DFT results

r²SCAN0 gives Mg3MnTe4 (space group P-4m2) a theoretical widest gap near the Fermi level of 4.192 eV, a theoretical gap between filled and empty levels of 4.192 eV and a largest spin moment on one atom of 4.505 μB.
PBE+D3(BJ) gives a sheet of AuAsP2Se7 (space group C2) (1 layer) an electron effective mass of 0.25 m_e.
MS2 predicts that the (11-20) surface of Ga4AlAs5 (space group Cm) (4.0 Å film) (remark: doubtful: it includes the strain energy of another functional's geometry) has a surface energy of 0.60 J/m2.
PW91 gives the (001) surface of rock-salt PbSe (space group Fm-3m) (15.3 Å film) a theoretical smallest direct gap of 0.745 eV. Measurements on bulk PbSe (rocksalt, Fm-3m) find a smallest direct gap of 0.29 eV (300 K, direct).
rVV10 gives a nanosheet of CdI2-type magnesium chloride (2-layer stack) a theoretical smallest direct gap of 5.627 eV. As measured, bulk MgCl2 (R-3m) has a band gap of 9.2 eV.
PBE predicts that the (010) surface of monoclinic Sn2GeSeTe2 (space group P2_1/m, #11) (thickness t = 4.3 Å) has a surface energy of 0.14 J/m2.
AM05 predicts that orthorhombic Nb2TaN3 (space group Pmn2_1, #31) has a density of states within about 0.4 eV of the Fermi level of 0.107 states/eV per atom.
HSE06@PBE gives orthorhombic magnesium germanium nitride a theoretical band gap of 4.29 eV. When MgGeN2 (Pna21) is measured, the band gap is 4.28 eV (film, optical transmittance).
LDA gives the (11-20) surface of hexagonal silver(I) oxide (thickness t = 7.7 Å) a density of states within about 0.2 eV of the Fermi level of 0.834 states/eV per atom.
r²SCAN+D3(BJ) gives a nanosheet of monoclinic MoTeSe (space group C2/m, #12) (2-layer stack) an electron affinity of 3.88 eV.
PBEsol0 predicts that a neutral iodine monovacancy in rhombohedral ordered Cs0.5Rb0.5I (space group R-3m, #166) (28 atoms per supercell) has a theoretical widest gap near the Fermi level of 3.758 eV, a theoretical gap between filled and empty levels of 0.981 eV and a largest spin moment on one atom of 0.006 μB.
Stillinger-Weber (force field) predicts that trigonal HgCd2Se3 (space group P3m1, #156) has a bulk modulus of 53 GPa.
PBE gives hexagonal MoZrN2 (space group P-6m2, #187) a formation energy of -0.91 eV/atom.
MACE-MPA-0 (machine-learned potential) predicts that the (110) surface of rock salt cerium monosulfide (thickness t = 5.9 Å) has a surface energy of 1.07 J/m2.
WC gives a sheet of HfPt3S3Te2Se3 (remark: doubtful) an ionization potential of 4.93 eV.
PBE predicts that monoclinic Zr2HfSi3O12 (space group P2, #3) (remark: doubtful: it includes the strain energy of another functional's geometry) has an energy of mixing from HfSiO4 and ZrSiO4 in the P2 structure of -0.794 meV/atom.
LAK gives the (100) surface of orthorhombic ordered Hf0.5Zr0.5O2 (space group Pmmn, #59) (thickness t = 7.1 Å) a theoretical band gap of 4.09 eV.
PBEsol gives a neutral selenium monovacancy in rock salt tin monoselenide (32 atoms per supercell) a mean outward shift of the defect site's first shell of neighbours of -0.178 Å and a largest shift of a host atom of 0.404 Å.
PBE predicts that the (001) surface of orthorhombic ordered Si0.5Ge0.5 (space group Pmma, #51) (d_slab = 11.2 Å, hydrogen termination) has a surface energy relative to the bulk and H2 molecules of 0.680 J/m².
rev-vdW-DF2 gives a neutral germanium monovacancy (site 2 of 2) in trigonal ScGe2SbTe5 (space group P3m1, #156) (36 atoms per supercell) a theoretical widest gap near the Fermi level of 0.492 eV and a theoretical gap between filled and empty levels of 0.000 eV.
MACE-MPA-0+D3(BJ) (machine-learned potential) predicts that a nanosheet of monoclinic Sn2GeSe6 (space group C2/m, #12) (2-layer stack) has a cleavage energy of 0.38 J/m2.
WC predicts that the (10-10) surface of 4H-silicon carbide (d_slab = 5.4 Å, hydrogen termination) has an electron affinity of 1.98 eV.
PBE+D3(BJ) gives NbWS4 (space group Pm) a density of states within about 0.2 eV of the Fermi level of 0.441 states/eV per atom.
PBEsol predicts that orthorhombic magnesium metavanadate (MgV2O6) (space group Amm2, #38) has a mean electronic relative permittivity of 3.622 and a long-wavelength refractive index (mean over directions) of 1.903.